Simulation summary

TlSrF3 [R-3m, no. 166] | r2SCAN | volume 19.8 Å³/atom
Re3B [C2/m], no spin | r2SCAN | volume 12.3 Å³/atom; vs experimental value: Re3B (Cmcm): volume 12.21 Å³/atom (diffraction)
MoNiAs [Pnma, no. 62] | PBE | volume 13.7 Å³/atom
rock salt SrPo | r²SCAN+rVV10 | volume 39.5 Å³/atom; vs experimental value: volume 39.23 Å³/atom (diffraction)
Li3AlS3 [P1, no. 1] | r²SCAN+rVV10 | volume 17.8 Å³/atom
ScSn2NbO6 [R3m, no. 160] | PBEsol | volume 13.6 Å³/atom
AgGaSi2P4 [Pm] | HSEsol | volume 19.2 Å³/atom
AgMn2F6 [R3, no. 146] | r²SCAN+U | volume 13.6 Å³/atom
SrGaBO4 [Cc, no. 9] | r2SCAN | volume 12.0 Å³/atom; vs experimental value: SrGaBO4 (Pccn): volume 14.18 Å³/atom (diffraction)
V2N3 [P-3m1] | r2SCAN | volume 10.8 Å³/atom
Mg2ZnNi3O6 [Pmmm, no. 47] | r2SCAN | volume 9.2 Å³/atom
Cs5Co2O6Br2 [Pm, no. 6] | r²SCAN+U+rVV10 | volume 27.2 Å³/atom
Hf2IrGe [Pmn21] | r2SCAN | volume 18.4 Å³/atom
LiZnInP2 [P-4m2, no. 115] | r2SCAN | volume 19.6 Å³/atom
RbAlF4 [P4/mmm, no. 123] | r²SCAN+rVV10 | volume 13.8 Å³/atom; vs experimental value: volume 14.07 Å³/atom (diffraction)
LiCo6O7 [P1] | r²SCAN+U | volume 11.5 Å³/atom
Sc3NiAl3Si2 [P-62m, no. 189] | PBE | volume 16.6 Å³/atom
NaBaSb [P4/nmm, no. 129] | r2SCAN | volume 35.6 Å³/atom
CaPbLu2O5 [P21/m, no. 11] | r2SCAN | volume 14.6 Å³/atom
Ca(BH4)2 [P41212, no. 92] | HSE06 | volume 12.0 Å³/atom
CuCdBS3 [Cm, no. 8] | HSEsol | volume 17.0 Å³/atom
Sr3V2H2O5 [Immm] | r2SCAN | volume 12.3 Å³/atom
KCrCl3 [I4/mcm, no. 140] | r²SCAN+U | volume 24.8 Å³/atom
NaRh2H6 [P-6m2, no. 187] | r2SCAN | volume 12.0 Å³/atom